Computed values

PBEsol run on TaNi2Ga (Fm-3m) finished: cell parameter a = 5.905 Å, crystallographic density D_x = 11.87 g/cm^3, ⟨d_NN⟩ = 2.557 Å [lab value: a = 5.933 Å (Cu2MnAl type)]
PBEsol run on SrIn2 (P6_3/mmc) finished: cell parameter a = 4.999 Å, unit-cell parameter c = 7.938 Å, crystallographic density D_x = 6.133 g/cm^3, ⟨d_NN⟩ = 3.087 Å
PBEsol run on Ti2AlC MAX phase, biaxially strained by -1.5% in the (0001) plane finished: cell parameter a = 2.992 Å, unit-cell parameter c = 13.73 Å, crystallographic density D_x = 4.201 g/cm^3, ⟨d_NN⟩ = 2.272 Å, shortest Al–neighbor distance in the first coordination shell = 2.865 Å, longest Al bond length in the first coordination shell = 2.992 Å [lab value: unstrained Ti2AlC (211 MAX phase, P63/mmc): density = 4.1 g/cm³; unstrained Ti2AlC (Cr2AlC type, P63/mmc): a = 3.04 Å]
PBEsol run on rock-salt TiN (Fm-3m) finished: cell parameter a = 4.204 Å, crystallographic density D_x = 5.532 g/cm^3, ⟨d_NN⟩ = 2.102 Å, shortest Ti–neighbor distance in the first coordination shell = 2.102 Å, longest Ti bond length in the first coordination shell = 2.102 Å [lab value: a = 4.244 Å, density = 5.39 g/cm³]
PBEsol run on TiMoC (R3m) finished: cell parameter a = 3.020 Å, unit-cell parameter c = 14.17 Å, crystallographic density D_x = 6.938 g/cm^3, ⟨d_NN⟩ = 2.089 Å
PBEsol run on zincblende ZnSe (F-43m), under 0.5 GPa finished: cell parameter a = 5.625 Å, crystallographic density D_x = 5.389 g/cm^3, ⟨d_NN⟩ = 2.435 Å, shortest Zn–neighbor distance in the first coordination shell = 2.435 Å, longest Zn bond length in the first coordination shell = 2.435 Å, relative volume variation = -0.723 % [lab value: ZnSe (F-43m) at ambient pressure: density = 5.26 g/cm³ (theoretical density); ZnSe (zincblende, F-43m) at ambient pressure: a = 5.67 Å (300 K)]
PBEsol run on NaInSe2 (R-3m), at 1 GPa finished: cell parameter a = 3.947 Å, unit-cell parameter c = 20.68 Å, crystallographic density D_x = 5.281 g/cm^3, ⟨d_NN⟩ = 2.805 Å, shortest Na–neighbor distance in the first coordination shell = 2.973 Å, longest Na bond length in the first coordination shell = 2.973 Å [lab value: NaInSe2 (R-3m) at ambient pressure: a = 3.972, c = 20.89 Å (powder, X-ray diffraction)]
r2SCAN run on B2NP (P3m1), under 1.5 GPa finished: cell parameter a = 2.883 Å, unit-cell parameter c = 4.848 Å, crystallographic density D_x = 3.168 g/cm^3, ⟨d_NN⟩ = 1.693 Å, shortest N–neighbor distance in the first coordination shell = 1.598 Å, longest N bond length in the first coordination shell = 1.737 Å